Simulation summary

Calculations on the (211) surface of PaOs in Pm-3m with GGA-PBE yield a surface energy of 1.2 J/m2.
Calculations on 4-fold coordinated vacancy with a neighboring La atom in HfO2 at a relative chemical potential Δμ(O) of −4.5 eV with our DFT code (r2SCAN, Freysoldt) yield a depth of the first electron of 1.83 eV, a relaxation energy of the first electron of 0.998 eV and a correlation energy U of 0.667 eV.
With r2SCAN+rVV10, we obtain for LaCoSi in P4/nmm (remark: the magnetic order is undecided) a largest atomic moment of 0.84 μB, a magnetisation of 0.00 T, a size of the spin polarisation at Fermi level of 0.0 % and a lead of parallel spins over the best other order of -3 meV per magnetic atom.
Calculations on Ba2P2O7 in C2/c with r2SCAN meta-GGA yield a volume of 15 Å³/atom. When Ba2P2O7 (Pnma) is measured, the volume is 16.33 Å³/atom (298 K, diffraction).
With NEVPT2, we obtain for jadeite-type NaAlGe2O6 an energy of Cr³⁺'s ⁴T2 band of 1.94 eV and an energy of Cr³⁺'s ⁴T1(F) band of 2.93 eV.
Calculations on a layer of silicon 20 nm thick, doped with 4×10²⁰ cm⁻³ phosphorus on a substrate with 4×10¹⁸ cm⁻³ boron and annealed at 1200 °C for 0.001 s with VASP (r2SCAN) with the Fermi model yield a drive-in of 4.07 nm, a sheet resistance of 255 Ω/sq, a slope at the junction of 0.660 nm/decade and an active dopant at the surface of 27.6 10¹⁹ cm⁻³.
With r2SCAN meta-GGA, we obtain for the (100) fcc Ag surface a surface energy of 1.0 J/m2. As measured, Ag (Fm-3m) has a mean surface energy of 1.12 J/m² (at the melting point).
With r2SCAN meta-GGA, we obtain for ReRh2Ir in P4mm a density of 17.25 g/cm³, an energy above competing phases of 83 meV/atom, a cohesive energy of 6.48 eV/atom and a states at Fermi level of 1.07 per eV per atom.
Calculations on PrMg12 in I4/mmm with r2SCAN meta-GGA (remark: 4f moments left out) yield a net magnetic moment of 0.0 μB/atom.
With r2SCAN, against HSE06's band edges, we obtain for Sc on Hf's site in Hf2ON2 in Ibca a defect's acceptor level, above the valence-band top of 0.07 eV and a defect's deepest level, from the nearer band edge of 0.07 eV.
With r2SCAN+rVV10, we obtain for KCuTe in P-6m2 a volume of 28 Å³/atom. As measured, KCuTe (P63/mmc) has a volume of 28.57 Å³/atom (diffraction).
Calculations on CeBe2N2 in I4/mmm with r2SCAN meta-GGA yield a formation energy of -1.1 eV/atom.